Calculated properties

compound & symmetry & case & theory & remark & result & experimental value \\
\hline
Pb$_6$CdSTe$_6$ & R3m & -1.5% biaxial strain parallel to (0001) & DFT (r2SCAN) & without LO-TO splitting & maximum zone-center phonon frequency (no LO-TO splitting) 194 cm-1 & - \\
CuHg$_2$InS$_4$ & Cm & - & DFT-PBEsol & - & ⟨d⟩ from the S site to its 4 NNs 2.470 Å & - \\
cobalt distannide (CoSn$_2$) & I4/mcm & - & DFT (LDA) & - & average volume per atom 17.2 Å3/atom & volume 18.42 Å³/atom (diffraction) \\
TiMnCoSn & F-43m & - & DFT (r2SCAN) & - & lowest optical phonon frequency at Γ (imaginary shown as negative) 230.6 cm-1 & - \\
AgMg2AlSe4 & I-42m & - & DFT (r2SCAN) & - & ΔH$_f$ -1.11 eV atom⁻¹ & - \\
YSc$_2$InN$_4$ & P-42m & - & DFT (LDA) & - & average ε$_∞$ 6.838; long-wavelength refractive index n$_∞$ averaged over polarisation directions 2.615; signed birefringence (n$_ε$ − n$_ω$) 0.018 & - \\
chalcopyrite magnesium silicon arsenide & - & -1.5% biaxial strain parallel to (001) & B3PW91 & - & theoretical electronic band gap 2.43 eV & unstrained MgSiAs2 (I-42d): optical gap 1.83 eV (at an unstated temperature) \\
Cd$_3$Au$_2$Zn & P4/mmm & - & LAK & - & mean density of states in a window of roughly ±0.2 eV centred on E$_F$ 0.269 states/eV per atom & - \\